DFT results

HSE gives orthorhombic CsNdZnTe₃ (space group Cmcm) (remark: 4f levels left out) a theoretical energy band gap of 2.00 eV.

HSE predicts that rhombohedral Hg₂In₂Te (space group R3̄m) has a theoretical energy band gap of 0.00 eV.

HSE gives tetragonal Li₂ZnGeS₄ (space group I4̄) a theoretical energy band gap of 3.92 eV. As measured, Li2ZnGeS4 (β, monoclinic, Pc) has a band gap of 3.49 eV.

HSE gives tetragonal CdC₄O₄ (space group I4/mcm) a theoretical energy band gap of 2.23 eV.

r²SCAN+rVV10 gives rhombohedral SrBi₃O₆ (space group R3̄) a theoretical energy band gap of 0.00 eV.

r²SCAN+rVV10 gives tetragonal SrAgTeF (space group P4/nmm) a theoretical energy band gap of 1.88 eV.

HSE gives orthorhombic ruthenium diboride (space group Pnma) a theoretical energy band gap of 0.69 eV. Experiment gives RuB2 (orthorhombic layered, puckered boron honeycomb, Pmmn) a band gap of 0 eV (metallic, no gap).

HSE06 with spin-orbit coupling predicts that tetragonal Ag₂MgGeTe₄ (space group I4̄2m) has a theoretical energy band gap of 0.54 eV.

an optimally tuned hybrid with spin-orbit coupling gives chalcopyrite zinc tin phosphide a theoretical energy band gap of 1.62 eV. Experimentally, it has a band gap of 1.66 eV.

HSE predicts that KScTe2 (space group R-3m) has a theoretical energy band gap of 1.60 eV.

HSE gives beta-Si3N4 (space group P63/m) a theoretical energy band gap of 5.77 eV. Experimentally, Si3N4 (amorphous) has a band gap of 5.0 eV (298 K).

HSE predicts that trigonal CaCdSeS (space group P3m1) has a theoretical energy band gap of 1.70 eV.

HSE predicts that Pb8U3Te5O32 (space group P-1) has a theoretical energy band gap of 3.78 eV.

HSE predicts that SrLaMnSbO6 (space group Pc) has a theoretical energy band gap of 3.01 eV.

r²SCAN0 predicts that tetragonal Ba₂CuScO₄ (space group P4/mmm) has a theoretical energy band gap of 4.44 eV.

G0W0 with spin-orbit coupling gives Sc3GaO6 (space group Ia-3) a theoretical energy band gap of 4.97 eV.

HSE gives orthorhombic In₃WO₇ (space group Cmcm) a theoretical energy band gap of 0.00 eV.

HSE predicts that rhombohedral Mn₃PdS₆ (space group R3̄) has a theoretical energy band gap of 0.00 eV.

HSE gives monoclinic Cu₂SiTe₃ (space group Cc) a theoretical energy band gap of 0.88 eV.

PBE0 predicts that trigonal ScGaO₃ (space group P3̄c1) has a theoretical energy band gap of 5.54 eV.

an optimally tuned hybrid with spin-orbit coupling predicts that orthorhombic Ba₅In₆O₁₄ (space group Cmc2₁) has a theoretical energy band gap of 4.18 eV.

HSE predicts that spinel Y₂CdS₄ has a theoretical energy band gap of 2.11 eV.

r²SCAN0 predicts that mullite-type Bi₂Al₄O₉ has a theoretical energy band gap of 5.22 eV.

HSE gives orthorhombic Ga₅As₃Te₃ (space group Pmm2) a theoretical energy band gap of 0.25 eV.